Simulation summary

[GGA-PBE] Cd₂P₃Cl (C2/c, monoclinic): static dielectric constant = 15.0
[r²SCAN] ordered Mg₀.₂₅Cd₀.₅Zn₀.₂₅O (P3m1, trigonal), Li dopant on a Mg site, site fraction 1/4 (remark: doubtful: it includes the strain energy of another functional's geometry): substitution energy = 3.59 eV
[r²SCAN] Hf₃Ge₃N₈ (Imm2, orthorhombic) (remark: doubtful): formation energy = -0.80 eV/atom
[GGA-PBEsol] HgS (10-10) surface (P6₃mc, hexagonal), 3.6 Å thin film: ionization energy = 5.06 eV; vs expt.: HgS (phase not stated): ionisation energy 5.9 eV (photoelectric threshold)
[GGA-PBE] HfTi₂C₃ (P-3m1, trigonal), neutral O in an interstitial position, 24-atom supercell: density of states within about 0.4 eV of the Fermi level = 0.180 states/eV per atom
[GGA-PBE] LaSbO₄ (010) surface (Pbcn, orthorhombic), 12.9 Å thin film: electron affinity = 2.48 eV
[HSE06@PBE] cubic perovskite CsHgF3 (Pm-3m): calculated band gap = 2.53 eV
[GGA-PBEsol] K₄ZnP₂ (R-3m, rhombohedral), neutral K-site vacancy (10-fold site), biaxial ε_∥ = +1% on (0001), 28 atoms/cell: mean outward shift of the defect site's first shell of neighbours = -0.123 Å, largest shift of a host atom = 0.410 Å
[r²SCAN] HfSiC₂ (R3m, rhombohedral), neutral interstitial Si, 28-atom supercell, referenced to the pure elements (remark: doubtful: it includes the strain energy of another functional's geometry): formation energy = 1.89 eV
[PBE+D3(BJ)] ordered Sb₂Se₁.₅Te₁.₅ (P-1, triclinic), Ge dopant on a Sb site (next to 2 Se and 4 Te), site fraction 1/12: lattice constant a = 4.129 Å, lattice constant b = 7.072 Å, lattice constant c = 10.11 Å, mean distance from the doped site to its 6 nearest neighbours = 2.919 Å, change in volume per atom = -2.095 %
[GGA-PBEsol] CrB-type CaSi (Cmcm, orthorhombic), Sb dopant on a Si site, site fraction 1/16: density of states within about 0.4 eV of the Fermi level = 0.449 states/eV per atom
[PBEsol+D3] CsCl-type RbCl (110) surface, 8.2 Å thin film: electron affinity = 0.47 eV; vs expt.: RbCl (Fm-3m): electron affinity 0.5 eV (film, photoelectric yield with synchrotron radiation)